Simulation summary

At the r2SCAN meta-GGA level, K2HgZn2SiTe6 (C2/c) (temperature: 300) shows a r2SCAN Boltzmann-transport lattice thermal conductivity κl along the best-conducting direction at 300 K of 0.34 W m-1 K-1, an isotope-pure κph at T = 300 K, averaged over directions (BTE, r2SCAN) of 0.29 W m-1 K-1, a Γ_4ph/Γ_total of heat-carrying phonons at 300 K (r2SCAN, BTE) of 18.3 %, a phonon MFP at 50% of cumulative κL at 300 K from the Boltzmann transport equation with r2SCAN of 16.0 nm, a lattice thermal conductivity along the a axis at 300 K from the Boltzmann transport equation with r2SCAN of 0.34 W m-1 K-1 and a κL along b at 300 K (r2SCAN, phonon BTE) of 0.32 W m-1 K-1. At the r2SCAN meta-GGA level, the (211) surface of Hg2GeSiP4 (I-4) shows a surface energy σ of 0.69 J m⁻². According to HSE06 hybrid DFT, Cu2OF2 (C2/c) has a total magnetic moment per atom of 0.00 Bohr magnetons per atom. At the DFT (PBEsol) level, TiNb4O5 (titanium niobium oxide) (P4/mmm) shows a ΔHf of -2.23 eV/atom. According to r2SCAN meta-GGA, CoRh3O6 (R3) has a ρ of 7.67 g cm⁻³, an energy relative to the most stable decomposition products of 30 meV per atom and a cohesion energy of 4.79 eV/atom. According to r2SCAN meta-GGA, Ca6HfO8 (calcium hafnium oxide) (Fm-3m) has a r2SCAN Boltzmann-transport lattice thermal conductivity κl along the best-conducting direction at 300 K of 7.53 W m-1 K-1 and a ratio of lattice thermal conductivity to coefficient of linear thermal expansion at 300 K (r2SCAN) of 0.68 MW/m. At the r2SCAN meta-GGA level, Ti5VBe2B10 (titanium vanadium beryllium boride) (Amm2) (spin-orbit: if heavy) shows a phonon-limited resistivity at 300 K along the most conductive direction (r2SCAN, with any spin-orbit correction) of 9.80 μΩ-cm, a r2SCAN electrical resistivity anisotropy ratio (max/min, including any SOC correction) of 1.38, a phonon contribution to the resistivity at 77 K from Ziman's formula with the r2SCAN functional and any spin-orbit coupling (SOC) correction of 0.37 μΩ-cm, a phonon-limited TCR at 300 K of 0.521 % per K, a τ_Drude (300 K, r2SCAN, SOC-corrected where applicable) of 36.7 fs and a Drude plasma frequency from r2SCAN, SOC-corrected where applicable of 3.48 eV. At the r2SCAN meta-GGA level, a (110) slab of Hf-Zr-Cu compound HfZrCu (C2/m) shows a surface energy σ of 2.11 J m⁻². According to r2SCAN+U, NbV3O4(PO4)4 (I4) has a total magnetic moment per atom of 0.00 Bohr magnetons per atom. At the r2SCAN+U level, MgVO2 (magnesium vanadium oxide) (I41/amd) shows a shear modulus G of 118 GPa and a Young's modulus of 290 GPa. According to r2SCAN meta-GGA, CoS (cobalt monosulfide) (F-43m) has a shear modulus G of 37 GPa and a Young's modulus of 93 GPa. According to DFT (PBEsol), AuGa (Pnma) has a total magnetic moment per atom of 0.00 Bohr magnetons per atom. According to r2SCAN+rVV10, the (11-20) surface of Mg3VS4 (P63/mmc) has a surface energy σ of 1.27 J m⁻². At the r2SCAN meta-GGA level, FeOsAs4 (iron osmium arsenide) (P2/m) shows a total magnetic moment per atom of 0.00 Bohr magnetons per atom. At the r2SCAN+rVV10 level, NaCdPO4 (sodium cadmium phosphate) (Pnma) shows a bulk modulus B of 91 GPa. According to HSE06 hybrid DFT, Ga3AlO6 (gallium aluminum oxide) (R-3) has a theoretical min. direct gap of 5.12 eV. Experiment gives Al0.5Ga1.5O3 (alloy, monoclinic beta, C2/m) a band gap of 5.15 eV (film, XPS energy loss onset). At the r2SCAN meta-GGA level, ScW2C3 (scandium tungsten carbide) (P63/mmc) shows a hyperbolic window width ΔE of 0.00 eV, a C*ab of 10, a CIE L* of 66, an a* (redness/greenness) of -2, a CIE 1976 colour parameter b* of -9 and a lowest plasma energy ħω_p over all polarisations of 3.88 eV. At the r2SCAN+U level, ZnNiP2O7 (P21/c) shows a bulk modulus B of 131 GPa. At the r2SCAN+rVV10 level, Li2GeSe3 (Cc) shows a ΔHf of -0.89 eV/atom. According to BSE on r2SCAN, PF3 (trifluorophosphine) (R-3) (element: P) has a redshift of the first phosphorus K-edge peak from the conduction band onset by the Bethe-Salpeter equation of 6.8 eV and a linear dichroism at the P 1s absorption edge of 0.86 Mb. According to r2SCAN meta-GGA, a (101) slab of RbFe3Te3 (rubidium iron telluride) (P21/m) has a surface energy σ of 0.22 J m⁻². According to HSE06 hybrid DFT, Zn3GeP2Se2 (P-4m2) (temperature: 300) has a lattice thermal conductivity along the c axis at 300 K (BTE, HSE06) of 12.84 W m-1 K-1. At the DFT (PBEsol) level, the (111) surface of TiMnCo4Zn2 (P4/mmm) shows a surface energy σ of 2.63 J m⁻². At the r2SCAN meta-GGA level, VNiPt2 (Pmmn) shows a cell volume per atom of 13.4 Å3/atom.